1. ZrOs2Sn (Fm-3m, cubic): HSE06 hybrid DFT calculated min. direct gap 1.204 eV
2. Hf3PtS6Se2 (C2/m): rev-vdW-DF2 hole conductivity effective mass (directional harmonic mean) 0.295 mₑ
3. LuYAsSb (R3m): r2SCAN+D3(BJ) DOS near EF (about ±0.2 eV) 0.117 states/eV per atom
4. SrB2S4 (I4/m, tetragonal): PBEsol+D3 average volume per atom 18.2 Å³ per atom [measured: SrB2S4 (R-3): volume 21.93 Å³/atom (diffraction)]
5. TlYbSe2 (P6_3/mmc, hexagonal): DFT (PBEsol) c13 30.87 GPa, c33 86.98 GPa, c44 27.06 GPa, Poisson's ratio (Voigt–Reuss–Hill average) 0.266, vL (polycrystal) 3.129 km s⁻¹, polycrystalline shear wave velocity 1.767 km s⁻¹
6. Hf4SnS7Se3 (P3m1, trigonal): B1WC calculated min. direct gap 2.195 eV
7. CdSc2SnO6 (R3): HSE06 hybrid DFT calculated min. direct gap 4.291 eV, median optical transition energy 9.447 eV
8. ReFe2Al (F-43m, cubic), constrained to the MnFe2Al lattice: r2SCAN+SOC net magnetic moment μ 1.16 μ_B/atom